First-principles data

[PBE0-1/3] As₂BrCa₄I (space group R3̄m, No. 166): calculated E_gap = 3.46 eV
[r²SCAN+D3(BJ)] AgGaP₂S₆ (space group C2, No. 5): formation energy per atom = -0.47 eV/atom
[HISS] MoNi₂Si₂ (space group P4/mbm, No. 127): electronic density of states near the Fermi level (within about 0.2 eV) = 0.092 states/eV per atom
[HSE06] Ru₅TaTi₄ (110) (space group P4/mmm, No. 123), 8.7 Å film: calculated E_gap = 0.00 eV
[rVV10] Li₂S (010) (space group Pnma, No. 62), 7.5 Å film: conduction band minimum below the vacuum level = 2.06 eV
[PBEsol] Ga₂Nb₂Ti, (100)-cut slab, about 14 Å thick (on the ordered crystal's own axes), with Al for the outermost Ga: electronic density of states near the Fermi level (within about 0.2 eV) = 0.845 states/eV per atom, spin polarisation near the Fermi level = -5.70 %, maximum site-projected spin moment = 0.413 μ_B
[HSE06] NiAs-type PdTe, Mg(Pd), 1 in 16: substitution energy = -0.55 eV
[HSE06+D3(BJ)] GaSe (space group P-6m2), Mg substituting for Ga (site 1 of 2), 1 in 16: calculated largest energy gap near the Fermi level = 1.248 eV, calculated gap between the highest occupied and lowest unoccupied levels = 0.000 eV [measured: undoped GaSe (epsilon (2H) layered polytype, P-6m2): band gap = 1.95 eV (optical absorption)]
[vdW-DF] AlAu₂Pd₅ (space group I4/mmm, No. 139), Va(Al)×, 32-atom cell, from the pure elements (remark: doubtful: it includes the strain energy of another functional's geometry): formation energy E_f = 3.49 eV
[optB88-vdW] CoIrLa₆Pt₂ (space group R3, No. 146), La(Pt)× (next to 1 Ir and 6 La), 30-atom cell, from the pure elements (remark: doubtful: it includes the strain energy of another functional's geometry): formation energy E_f = 3.61 eV
[SevenNet-0+D3(BJ) (machine-learned potential)] INbO₂ (space group Pnma, No. 62): formation energy per atom = -2.05 eV/atom
[HSE06] CsRbAuP (space group P21/m), neutral H interstitial, 32-atom cell: calculated largest energy gap near the Fermi level = 1.179 eV, calculated gap between the highest occupied and lowest unoccupied levels = 0.000 eV